Calculated properties

crystal & symmetry & system & theory & remark & result & measured \\
\hline
Au(SO$_{2}$)(AsF$_{6}$) & P2$_{1}$/c, #14 & - & r2SCAN+rVV10 & - & self-trapped hole level depth 1.18 eV; self-trapping energy for holes 0.55 eV & - \\
perovskite ErFeO$_{3}$ & - & - & r2SCAN & - & ΔG(*OH) 0.17 eV & - \\
Ni$_{2}$FeO$_{4}$ & Fd-3m, #227 & - & r2SCAN, for its lowest face & - & surface energy 1.32 J/m²; work function 5.31 eV & - \\
Ca$_{7}$Sc$_{16}$RhSe$_{32}$ & P-1, #2 & - & HSEsol & - & calculated electronic band gap 0.94 eV & - \\
Ca$_{2}$Ge & Fm-3m, #225 & (110)-oriented surface & r2SCAN+rVV10 & - & E$_{surf}$ 0.81 J/m² & - \\
CuGa$_{3}$As$_{2}$Te$_{2}$ & P-4m2, #115 & - & HSE06+D3 & - & volume per atom 24.1 Å^3/atom & - \\
LaPdAs & P6$_{3}$/mmc, #194 & (10-12)-oriented surface & RPBE & - & ΔE_H (RPBE) -0.54 eV; ΔE_O (RPBE) -1.44 eV; hydrogen adsorption energy minus oxygen adsorption energy calculated with the RPBE functional 0.89 eV & - \\
Ni6GaSi & P4/mmm & - & r2SCAN & - & crystal density 8.70 g/cm³; ΔE vs. competing phases -1 meV atom⁻¹; cohesion energy 4.79 eV atom⁻¹; DOS at the Fermi level 0.63 per eV per atom & - \\
ordered Mg$_{0.4}$Zn$_{0.6}$Se$_{0.2}$S$_{0.8}$ & I-4m2, #119 & (100)-oriented surface & r2SCAN+rVV10 & - & E$_{surf}$ 0.67 J/m² & - \\
Mg$_{2}$Rh$_{5}$SiB$_{2}$ & P4/mbm, #127 & - & r2SCAN & - & shear modulus 107 GPa; E 276 GPa & - \\
Pd$_{3}$Cd & I4/mmm, #139 & (112)-oriented surface & r2SCAN & - & E$_{vac}$ − E$_{F}$ 4.82 eV & - \\
Cu$_{2}$HgSiSeS$_{3}$ & Cm, #8 & - & HSE06 & - & calculated electronic band gap 1.42 eV & - \\
Cu$_{2}$HgSiTe$_{2}$S$_{2}$ & C2, #5 & - & r2SCAN+rVV10 & - & ΔH$_{f}$ -0.28 eV atom⁻¹ & - \\
Mn$_{6}$Si$_{2}$B & P-62m, #189 & (21-30)-oriented surface & r2SCAN & - & E$_{surf}$ 2.07 J/m² & - \\
CaNiAl$_{9}$ & P6$_{3}$/mmc, #194 & (10-10)-oriented surface, non-spin-polarized & r2SCAN & - & E$_{surf}$ 1.02 J/m² & - \\
zinc-blende BePo & F-43m, #216 & - & HSE06 & - & volume per atom 24.9 Å^3/atom & - \\
Cu2ZnGeTe3S & Cm & interstitial Ni & the study of a defect (r2SCAN+rVV10, against HSE06's band edges) & - & mid-gap defect formation energy in the most favourable chemical-potential limit 1.68 eV; energy to form the interstitial from its elemental reservoir at a mid-gap Fermi level 1.15 eV & - \\
MgZn7O8 & P3m1 & (10-10) surface & r2SCAN & - & E$_{surf}$ 1.14 J/m² & - \\
Zr3ON & R3c & no spin & r2SCAN & - & volume per atom 14.4 Å^3/atom & - \\
Sr$_{3}$N$_{2}$ & Ia-3, #206 & (211)-oriented surface & r2SCAN & may be polar & E$_{surf}$ 0.71 J/m² & - \\
ordered Mg$_{0.75}$Cd$_{0.25}$Te & P-4m2, #115 & - & HSE06 & - & calculated electronic band gap 2.77 eV & Mg0.75Cd0.25Te (alloy, F-43m): band gap 2.8 eV (film) \\
CsGaS$_{2}$-mC16 & - & (010)-oriented surface & r2SCAN & on (010), C next to Cs and Ga, H to Cs and S & ΔE‡_diss(CH$_{4}$*, r²SCAN) 3.10 eV; r2SCAN CH$_{4}$(g) dissociative chemisorption barrier 3.015 eV; energy of the CH$_{4}$ dissociation transition state with the r2SCAN functional 3.02 eV & - \\
RuSe$_{2}$ & Pnnm, #58 & - & r2SCAN & - & shear modulus 91 GPa; E 225 GPa & - \\
La$_{3}$AgSn$_{3}$ & C2/m, #12 & - & PBEsol & - & crystal density 7.34 g/cm³; ΔE vs. competing phases 22 meV atom⁻¹; DOS at the Fermi level 0.57 per eV per atom & - \\